DFT results

Crystal	Symmetry	Theory	Calculated E<sub>gap</sub> [eV]	measured
Li<sub>2</sub>WO<sub>4</sub>	Fd-3m	GW (G0W0@r²SCAN)	7.6	Li2WO4 (R-3): optical gap 4.1 eV (direct-transition Tauc fit, Kubelka-Munk Tauc plot)
Bi<sub>2</sub>OF<sub>4</sub>	C2/c	HSE06 hybrid DFT	5.7	-
Ge<sub>2</sub>TeS<sub>3</sub>	I-4	DD-r²SCANH with spin-orbit coupling	2.2	-
Mg<sub>4</sub>TeSe<sub>3</sub>	R-3m	G0W0 with spin-orbit coupling	1.7	-
Y<sub>2</sub>O<sub>2</sub>(SO<sub>4</sub>)	C2/c	r2SCAN meta-GGA	5.9	-
KSrPaZrO6	P21	HSE06 hybrid DFT	5.4	-
CaBe<sub>2</sub>As<sub>2</sub>	P-3m1	r²SCAN+rVV10	0.9	-
Ag<sub>8</sub>CdIn<sub>7</sub>Te<sub>8</sub>S<sub>7</sub>At	P1	HSEsol	0.9	-
Ba<sub>3</sub>Si<sub>4</sub>Se	R3c	HSE06 hybrid DFT	1.8	-
CoNi	P4/nmm	r2SCAN meta-GGA	0.0	-
AgAl<sub>2</sub>PSeS	Cmc2<sub>1</sub>	HSE06 hybrid DFT	2.3	-
MgMoO<sub>4</sub>	R-3	r²SCAN+rVV10	4.1	MgMoO4 (C2/m): optical gap 4.97 eV (the energy at which the edge's Urbach tails converge, from 100 to 500 K, by optical absorption, on a single crystal)
KCa<sub>7</sub>InSn<sub>6</sub>Te<sub>7</sub>O<sub>42</sub>	P3	HSE06 hybrid DFT	4.5	-
AgGaP2S6	P21	r²SCAN+rVV10	1.3	-
Mg<sub>4</sub>ZnO<sub>5</sub>	C2/m	HSE06 hybrid DFT	5.4	-
Li<sub>2</sub>Mg<sub>2</sub>O<sub>3</sub>	R-3m	evGW0	8.6	-
V<sub>5</sub>O<sub>12</sub>	P2<sub>1</sub>/c	r²SCAN+U	0.7	-
NaBiS2	P2/c	r²SCAN+rVV10	1.4	NaBiS2 (alloy, Fm-3m): band gap 1.4 eV (nanostructure, optical absorption)
Mg<sub>3</sub>MoO<sub>6</sub>	R-3	HSE06 hybrid DFT	3.8	-
Bi<sub>6</sub>Sc<sub>5</sub>IrTe<sub>6</sub>O<sub>36</sub>	P321	HSE06 hybrid DFT	2.8	-
CuBS<sub>2</sub>	Cmc2<sub>1</sub>	r²SCAN+rVV10	0.3	CuBS2 (I-42d): optical gap 3.61 eV (at an unstated temperature, by diffuse reflectance, on a powder)
Bi<sub>6</sub>TiF<sub>22</sub>	P-1	G0W0 with spin-orbit coupling	6.8	-
SrSnF<sub>6</sub>	R-3	DD-RSH-CAM with spin-orbit coupling	11.2	-
Ag2BeO4	P4/nmm	DD-r²SCANH with spin-orbit coupling	1.8	-